Simulation summary

Crystal, Space group, System, lab value, Theory, Remark, Result
Al2AsSb, P3m1, -, -, HSEsol, -, calculated direct band gap 0.893 eV
ε-InSe, -, "freestanding sheet, 2 layers", "InSe (layered, R3m): electron affinity 4.45 eV (few layers)", PBEsol+D3(BJ), -, electron affinity χ 4.50 eV
Sb₂SeTe₂, R3m, -, "Sb2SeTe2 (alloy, R-3m): band gap 0.42 eV (98 K, FTIR)", PBE+D3(BJ), doubtful: the gap is so narrow that the bands may be crossed or inverted, calculated direct band gap 0.114 eV
Cd5S2Se2Te, Imm2, -, -, Stillinger-Weber (force field), -, lowest zone-center optical phonon frequency (negative if imaginary) 60.18 cm^-1
Ta₃Te₂S₄, -, freestanding sheet, -, GGA-PBE, -, DOS near EF (about ±0.4 eV) 0.463 states/eV per atom
yttrium oxide Y₂O₃, -, "slab cut parallel to the (100) plane, about 11 Å thick", -, WC, -, IP 5.02 eV
magnesium oxide MgO, -, "(110)-oriented surface, 4.5 Å film", MgO (Fm-3m): ionisation energy 6.7 eV (MIES), RPBE+D3, -, IP 4.34 eV
GeO₂, P6₃22, -, GeO2 (amorphous): density 3600 kg/m³, GGA-PBE, -, mass per unit volume 3.163 g cm⁻³; lattice constant a 5.210 Å
ordered MoS₁.₅Se₀.₅, Imm2, "substitutional W impurity at the Mo site (next to 2 S and 4 Se), 1 in 8", "MoS1.5Se0.5 (alloy, P63/mmc): optical gap 1.79 eV (1 layer, photoluminescence)", HSE06@PBE, -, calculated largest spacing between adjacent energy levels near the Fermi level 1.225 eV; calculated energy of the lowest unoccupied state relative to the highest occupied state 1.225 eV
Sn2SSe3, P3m1, "neutral Se-on-Sn antisite (next to 6 Se), 24-atom cell, from the pure elements", -, MACE-MPA-0+D3(BJ) (machine-learned potential), -, formation energy 1.57 eV
PbNiI4, C2/m, -, -, rev-vdW-DF2, -, net spin moment 0.33 μB/atom
yttrium ruthenium silicide YRu₂Si₂, I4/mmm, "substitutional Al impurity at the Si site, 1 in 10", -, rev-vdW-DF2, doubtful: it includes the strain energy of another functional's geometry, substitution energy 1.10 eV